| compound | space group | functional | remark | magnetization M [Bohr magnetons per atom] | measured |
|---|---|---|---|---|---|
| pyrite-type manganese ditelluride | - | BEEF-vdW | in its own antiferromagnetic order | 0.0 | - |
| perovskite rubidium cobalt fluoride | - | LAK | in its own antiferromagnetic order | 0.0 | - |
| magnetite (iron(II,III) oxide) | Fd-3m | PBE0 | - | 0.6 | saturation moment per atom 0.586 μB (approximate) |
| Th3P4-type La3S4 | - | PBE+D3 | - | 0.0 | - |
| Pb2(VO)3(SeO3)5 | Pnma | HSE06+D3 | in its own antiferromagnetic order | 0.0 | - |
| α-cobalt | P63/mmc | PBE0 | in its own antiferromagnetic order | 0.0 | saturation moment per atom 1.71 μB |